Computed values

When LiNbO3 [C2/m] (+1% uniaxial strain along [010]) is calculated with CHGNet 0.3.0+D3(BJ) (machine-learned potential), the volume is 12 Å^3/atom. Measurements on unstrained LiNbO3 (R3c) find a volume of 10.55 Å³/atom (diffraction).

We ran DFT-PBEsol on wurtzite SiGe [P63mc, hexagonal] (uniaxially strained by -1.2% along [11-20]) and found that its calculated band-gap energy is 0.2 eV. In experiments on Si0.5Ge0.5 (alloy, amorphous), the optical gap is 1.45 eV (film, hydrogenated a-Si,Ge:H, about 50 at.% Ge, glow discharge, Tauc plot).

When Hf2ZrMoN4 [P3m1, trigonal] is calculated with DFT-PBEsol, the volume is 11 Å^3/atom.

We ran PBE+U on CaPbZr2O6 [Pmm2, orthorhombic] (remark: doubtful) and found that its m_h* (harmonic average over directions) is 2.442 m_0.

We ran SCAN on Ag (metallic silver) (remark: doubtful) and found that its electronic DOS in a window of about ±0.2 eV centered on the Fermi energy is 0.257 states/eV per atom.

When HfMoC [P3m1, trigonal] is calculated with DFT-r2SCAN (remark: doubtful: it includes the strain energy of another functional's geometry), the ΔH_f is -0.5 eV per atom.

We ran DFT-HSE06 on SnGeSi2O8 [Imm2] (+2% biaxial strain in the (010) plane) and found that its calculated band-gap energy is 4.0 eV.

We ran PET-MAD-S 1.6 (machine-learned potential) on InSc4N5 [I4/m] and found that its G_H is 140.6 GPa, its Young's modulus E in the Hill approximation is 337.4 GPa, its C11 is 359.8 GPa, its C12 is 99.61 GPa, its C13 is 103.8 GPa and its C33 is 353.1 GPa.

When Zn2SeTe [P3m1, trigonal] (+1% biaxial strain parallel to (0001)) is calculated with DFT-PBEsol, the lowest ω_opt(Γ) (< 0 if imaginary) is 44.25 cm^-1.

We ran rVV10 on Cu2CdSiO4 [P4mm, tetragonal] and found that its theoretical density is 6.033 g cm⁻³, its mean nearest-neighbor separation is 2.030 Å, its a is 3.719 Å, its lattice constant c is 6.597 Å and its ⟨d⟩ from the Si site to its 4 NNs is 1.914 Å.

When Hg7S4Se3 [R3m, rhombohedral] is calculated with DFT-PBEsol, the volume is 27 Å^3/atom.

We ran DFT-HSE06 on moissanite-6H (carborundum) (initialized in form 2 of P63mc) and found that its calculated minimum vertical band gap is 4.171 eV. As measured, SiC (cubic, F-43m) has a smallest direct gap of 6.0 eV (300 K).

When TiPd6Ge3Si3 [P3m1, trigonal] is calculated with MACE-MPA-0 (machine-learned potential) (remark: not the ground state), the volume is 16 Å^3/atom.

When AuCuO2 [R-3m, rhombohedral] is calculated with DFT-PBEsol, the volume is 14 Å^3/atom.

When BaSrZr2O6 [P4/mmm, tetragonal] (+6.75% [100]/[001] shear strain) is calculated with DFT-PBEsol, the mean nearest-neighbor separation is 2.227 Å, the minimum distance from Sr to its nearest neighbors is 2.754 Å and the distance from strontium to the furthest atom in its first coordination sphere is 3.048 Å.

We ran DFT-PBE on Cr2Tl [I4/mmm] (+1.5% uniaxial strain along [001]) and found that its volume is 15 Å^3/atom.